DFT results

## Cd7S3Se2Te2 (space group Imm2), Sb substituting for Te, 1 in 4
r2SCAN+D3(BJ)-ATM results
remark: doubtful
net magnetic moment of the simulation cell (spin only): 0.111 μ_B
maximum site-projected spin moment: 0.031 μ_B

## GdTaO4 (space group P2/c), Sc substituting for Gd, 1 in 4
HSE06 results
theoretical largest gap near EF: 5.642 eV
theoretical energy gap between occupied and unoccupied states: 5.642 eV
net magnetic moment of the simulation cell (spin only): 21 μ_B
maximum site-projected spin moment: 6.842 μ_B

## rhombohedral NiCu₄Al₂ (space group R3m, #160)
GGA-PBEsol results
average DOS within approximately ±0.2 eV of the Fermi level: 0.398 states/eV per atom

## kagome-staircase nickel orthovanadate
r²SCAN results
maximum site-projected spin moment: 1.640 μ_B
measured: ordered moment = 2.28 μB (single crystal, for Ni, 0.1 K, single-crystal neutron diffraction)

## hexagonal Y₅Si₃ (space group P6₃/mcm, #193), gallium at the silicon position, site fraction 1/12
PET-MAD-S 1.6 (machine-learned potential) results
energy of substitution: 0.48 eV

## monoclinic Na₂In₂GeSe₆ (space group Cc, #9), neutral vacancy on the selenium sublattice (site 5 of 6), 44-atom simulation cell
r²SCAN results
mean outward relaxation of the nearest neighbours around the defect: -0.081 angstrom
maximum atomic displacement in the host lattice: 0.580 angstrom

## rhombohedral tristrontium dibismuthide (space group R3̄c, #167)
TPSSh results
theoretical largest gap near EF: 1.034 eV
theoretical energy gap between occupied and unoccupied states: 1.034 eV

## orthorhombic YZn₄Ga₂ (space group Cmmm, #65), (110)-oriented surface, slab thickness = 11.6 Å
GGA-PBEsol results
workfunction: 4.47 eV

## orthorhombic IrRh₂Co₂Ni₃ (space group Fmmm, #69)
PBEsol+DMFT results
theoretical band gap: 0.00 eV

## monoclinic Pb₄SSeTe₂ (space group P2/m, #10), neutral vacancy on the lead sublattice (next to 1 S, 2 Se and 3 Te), 32-atom simulation cell
r²SCAN results
mean outward relaxation of the nearest neighbours around the defect: 0.060 angstrom
maximum atomic displacement in the host lattice: 0.178 angstrom

## rhombohedral NaZnSeH (space group R3̄m, #166)
SCAN0 results
theoretical largest gap near EF: 4.311 eV
theoretical energy gap between occupied and unoccupied states: 4.311 eV

## triclinic InSeO₃F (space group P1̄, #2), (010)-oriented surface, slab thickness = 12.4 Å
r²SCAN results
IP: 7.20 eV

## tetragonal WFeIr₂ (space group P4/mmm, #123), neutral vacancy on the iron sublattice, 32-atom simulation cell
GGA-PBEsol results
mean outward relaxation of the nearest neighbours around the defect: 0.001 angstrom
maximum atomic displacement in the host lattice: 0.040 angstrom

## tetragonal Co₃Cu (space group P4/mmm, #123)
r²SCAN results
theoretical band gap: 0.00 eV

## monoclinic LaCuSe₂ (space group P2₁/c, #14), chlorine at the selenium position (3-fold site), site fraction 1/16
GGA-PBEsol results
energy of substitution: 0.28 eV

## trigonal La₃Bi₂S (space group P3̄m1, #164), selenium at the sulfur position, site fraction 1/4
GGA-PBEsol results
energy of substitution: 0.26 eV

## triclinic SrV₄O₁₀ (space group P1̄, #2), palladium at the vanadium position (site 2 of 4), site fraction 1/8
GGA-PBEsol results
remark: doubtful
energy of substitution: 7.16 eV

## Ta2NbMoCo12 (space group C2), neutral Co vacancy (site 1 of 6), 32-atom cell, from the pure elements
HSE06 results
remark: doubtful: it includes the strain energy of another functional's geometry
defect formation enthalpy ΔHf: 1.14 eV

## triclinic Sr₂Te₃Se (space group P1, #1)
GGA-PBEsol results
cell volume per atom: 33.4 Å³ per atom

## triclinic CuInSnTe₂Se₂ (space group P1, #1)
GGA-PBEsol results
formation enthalpy: -0.26 eV per atom

## D022 vanadium trialuminide, rhodium at the vanadium position, site fraction 1/9
GGA-PBEsol results
energy of substitution: -0.59 eV

## Sr2SnO4 (space group P42/ncm), Ta substituting for Sn, 1 in 4
SCAN+rVV10 results
theoretical largest gap near EF: 3.332 eV
theoretical energy gap between occupied and unoccupied states: 0.000 eV
measured: undoped Sr2SnO4 (Cmce): optical gap = 4.6 eV (roughly, at an unstated temperature, by optical absorption)

## rhombohedral HfInSe₂ (space group R3m, #160), (112̄0)-oriented surface, slab thickness = 3.6 Å
MS0 results
remark: doubtful
workfunction: 4.10 eV

## monoclinic BiAt (space group C2/m, #12), tellurium at the bismuth position (5-fold site), site fraction 1/12
r2SCAN+D3(BJ) results
net magnetic moment of the simulation cell (spin only): 1 μ_B
maximum site-projected spin moment: 0.428 μ_B

## monoclinic Ge₇S₂Se₃Te₂ (space group Cm, #8), neutral sulfur-on-tellurium antisite (site 2 of 2), relative to the pure elements, supercell of 42 atoms
PET-MAD-S 1.6 (machine-learned potential) results
defect formation enthalpy ΔHf: -0.28 eV

## beta-MoSi2 (space group P6222), Sn substituting for Si, 16.7% Sn
r²SCAN results
a-axis length: 4.723 angstrom
lattice constant c: 6.707 angstrom
mean dopant-site bond length (CN = 10): 2.722 angstrom
lattice volume change on a per-atom basis: 8.096 %

## Cs2CuBrCl6 (space group I4/mmm), (100) surface, 3.7 Å film
SG4 results
remark: doubtful: it includes the strain energy of another functional's geometry
surface formation energy: 0.09 J/m2

## YTi2Ni9 (space group R-3m)
GGA-PBEsol results
B0: 189 GPa

## Hf2VC3 (space group P-3m1)
PET-OMat-S (machine-learned potential) results
formation enthalpy: -0.76 eV per atom

## MgSc2In (space group Pmmm), neutral In vacancy, 32-atom cell
GGA-PBEsol results
average DOS within approximately ±0.4 eV of the Fermi level: 1.013 states/eV per atom

## tetragonal tantalum diarsenide (space group I4/mmm, #139)
PET-OMat-S (machine-learned potential) results
elastic stiffness coefficient c44: 70.56 GPa
VRH Poisson's ratio: 0.233
polycrystalline longitudinal sound velocity: 4.655 km s⁻¹
polycrystalline transverse sound velocity: 2.747 km s⁻¹
θD from elastic constants: 352.4 K

## Y6GaAs2Se3 (space group C2/m), neutral Ga interstitial, 36-atom cell
r²SCAN results
maximum atomic displacement in the host lattice: 0.501 angstrom